crystal	space group	case	theory	volume [Å³ per atom]	lab value
BiTe	P-3m1, No. 164	+0.8% isotropic strain within the (0001) plane	PBE+D3(BJ)	34	unstrained BiTe (P-3m1): volume 33.94 Å³/atom (diffraction)
MnZnO2	Pmc2_1, No. 26	-	DFT-PBE	13	-
InOH	Fddd	-	r2SCAN+rVV10	12	-
Ba2Au2CS	P-6m2, No. 187	-	DFT-PBEsol	23	-
SbB2P3	Cmcm, No. 63	-	DFT-PBEsol	19	-
ordered Ge0.25Si0.75	Pmma, No. 51	-	DFT-PBEsol	21	-
BaCdAsF	P4/nmm	-	DFT (LDA)	22	-
Pt6AgIn	P4/mmm, No. 123	-1% isotropic strain within the (110) plane	DFT (r2SCAN)	16	-
Cd2Zn2S3Se	P3m1, No. 156	+1.2% axial strain in the [1-100] direction	DFT-PBEsol	23	-
half-Heusler LiZnN	-	+0.8% isotropic strain within the (110) plane	PBE+D3	10	unstrained LiZnN (F-43m): volume 9.67 Å³/atom (diffraction)
Hf2ZrTiN4	Cm	-1.5% biaxial strain in the (010) plane	DFT-PBE	11	-
CuAu-ordered Ga0.5Al0.5N	-	-	DFT (LDA)	11	-
Ru3IrO8	Cmmm, No. 65	-	LAK	11	-
Co3Ni3Cd2N2	Pmmm, No. 47	+4.5% axial strain in the [100] direction	PET-OMat-S (machine-learned potential)	12	-
ZrTi3V2N6	Pmm2	+0.8% biaxial strain in the (001) plane	DFT-PBEsol	10	-
CoVO3F2	Cmcm, No. 63	-	PBE+U	13	-